Simulation summary

- Ga3Al5P4As4 in Cm, #8: r²SCAN Voigt–Reuss–Hill shear modulus 46.49 GPa, VRH Young's modulus 115.3 GPa, isotropic Poisson ratio (VRH) 0.240, H_V (empirical estimate) 7.020 GPa, longitudinal wave velocity of the polycrystalline aggregate 6.145 km s⁻¹
- K2SCl4I2 in I4/mmm, #139: PET-OMat-S (machine-learned potential) volume 32.4 Å3/atom
- Nb2MgO5 in Cmcm, #63: HSE06 theoretical smallest valence-to-conduction band gap at the same k-point 1.286 eV
- CrSeBr in C2/m, #12: r²SCAN largest local spin magnetic moment μ_spin 3.203 μ_B
- Mg5Sn3 in P4/mmm: PET-OMat-S (machine-learned potential) frequency of the lowest Γ-point optical mode (negative values denote imaginary frequencies) 24.95 cm^-1
- rhombohedral Sb2Te3 in R-3m: rev-vdW-DF2 volume 32.7 Å3/atom [measured: volume = 31.24 Å³/atom (diffraction)]
- PtTe2 in P-3m1, #164, +2% biaxial strain in the (0001) plane, other dimensions held: OFR2 average DOS within approximately ±0.2 eV of the Fermi level 0.416 states/eV per atom, ⟨v_F⟩ 4.986 10⁵ m/s, strain energy per atom 12.66 meV atom⁻¹, mean in-plane stress (negative in compression) 3.919 GPa
- Cr2RhPt in Cmmm, on the lattice of V2RhPt: PBEsol average DOS within approximately ±0.2 eV of the Fermi level 1.189 states/eV per atom, ⟨v_F⟩ 3.059 10⁵ m/s, spin polarisation near the Fermi level 34.80 %, Voigt–Reuss–Hill shear modulus 145.9 GPa, VRH Young's modulus 356.3 GPa, largest local spin magnetic moment μ_spin 0.510 μ_B